CrTaV (space group #63) | PBEsol | formation energy -0.1 eV/atom
NaCl-type HgO | r2SCAN+rVV10 | formation energy -0.3 eV/atom; vs experimental value: HgO (red, Pnma): formation enthalpy = -90.8 kJ/mol (298.15 K)
Sn7GeO16 (space group Immm) | r2SCAN | formation energy -1.8 eV/atom
AlLaOPt (space group #129) | PBEsol | formation energy -1.9 eV/atom
Ba₂O₄Ti (space group #139) | r2SCAN | formation energy -3.3 eV/atom; vs experimental value: Ba2O4Ti (P21/c): formation enthalpy = -2243 kJ/mol, or -3.321 eV per atom
Gd4Cu2O (space group I4/mmm) | r2SCAN | formation energy -0.9 eV/atom
BRu (space group #187) | r2SCAN | formation energy -0.4 eV/atom
B₂CoNiTa₂ (space group #26) | PBEsol | formation energy -0.7 eV/atom
Sc5Ti6B10C6 (space group P-3m1) | r2SCAN+rVV10 | formation energy -0.9 eV/atom
ClN₃Ta₂ (space group #69) | r2SCAN | formation energy -1.1 eV/atom
YIr2Si2 (space group I4/mmm) | r2SCAN | formation energy -1.2 eV/atom
AsCV₃ (space group #63) | r2SCAN | formation energy -0.6 eV/atom
Li3Ga3Te2S4 (space group I-42d) | r2SCAN | formation energy -1.0 eV/atom
TiTaVB6 (space group P-6m2) | r2SCAN | formation energy -0.9 eV/atom
Tl3Ga5O12 (space group Cm) | r2SCAN+rVV10 | formation energy -1.6 eV/atom
SiTaZr (space group #69) | r2SCAN | formation energy -0.7 eV/atom
Mn3Fe2B2 (space group I41/amd) | r2SCAN | formation energy -0.2 eV/atom
Zr3NbO (space group Pm-3m) | r2SCAN | formation energy -1.1 eV/atom
Be2HfF8 (space group P4/nnc) | r2SCAN0 | formation energy -3.9 eV/atom
C₅GaHf₄Mo₂ (space group #194) | r2SCAN | formation energy -0.8 eV/atom
Ni₃Ta₂Zn (space group #194) | r2SCAN | formation energy -0.2 eV/atom
α-cristobalite O₂Si (space group #92) | r2SCAN | formation energy -3.0 eV/atom; vs experimental value: formation enthalpy = -909 kJ/mol (α-cristobalite, 298 K)
N₃SnTi₆ (space group #63) | r2SCAN | formation energy -1.3 eV/atom
B₈C₄Nb₃V₈Zr (space group #65) | r2SCAN | formation energy -0.8 eV/atom